[MACE-MPA-0+D3(BJ) (machine-learned potential)] Ga₄SeS₃ [P1]: volume per atom = 22.9 Å³ per atom
[PET-OMat-S (machine-learned potential)] Ag₃TaSeTe₃ [R3m]: formation enthalpy = -0.18 eV/atom
[r2SCAN+rVV10] PdGa₂F₈ [C2/m], at 4 GPa: volume per atom = 10.8 Å³ per atom
[PBEsol+DMFT] Mn₃Ge [P6₃/mmc], +0.8% uniaxial strain along [1-100]: largest local d moment surviving at long times in the paramagnet = 1.598 Bohr magnetons, largest instantaneous d-shell moment m_inst = 2.454 Bohr magnetons, quasiparticle mass renormalisation = 3.704
[MS1] CdMgO₂ [I-42d] (remark: doubtful): hole conductivity effective mass (directional harmonic mean) = 1.106 mₑ
[r²SCAN] Ga₅Al₂Sb₇ [I-4m2]: hole conductivity effective mass (directional harmonic mean) = 0.103 mₑ
[PBEsol] Pb₃Te₂Br₂ [C2/m]: volume per atom = 36.4 Å³ per atom
[HSE06] wolframite-type NiMoO₄ [P2/c]: calculated energy gap = 3.10 eV [experimental value: band gap 1.7 eV (polycrystal, 295 K, optical reflectance edge)]
[r²SCAN] BeCuGaS₃ [Cc]: formation enthalpy = -0.86 eV/atom
[LAK] Ir5Pd [P-3m1]: electronic density of states near the Fermi level (within about 0.2 eV) = 0.965 states/eV per atom
[vdW-DF2] KPH [P1], -1.5% uniaxial strain along [100]: average electron effective mass = 0.47 mₑ
[PET-MAD-S 1.6 (machine-learned potential)] Ca₄Mg₄Si₃Ge [I4mm], +1.5% biaxial strain in the (001) plane: volume per atom = 23.8 Å³ per atom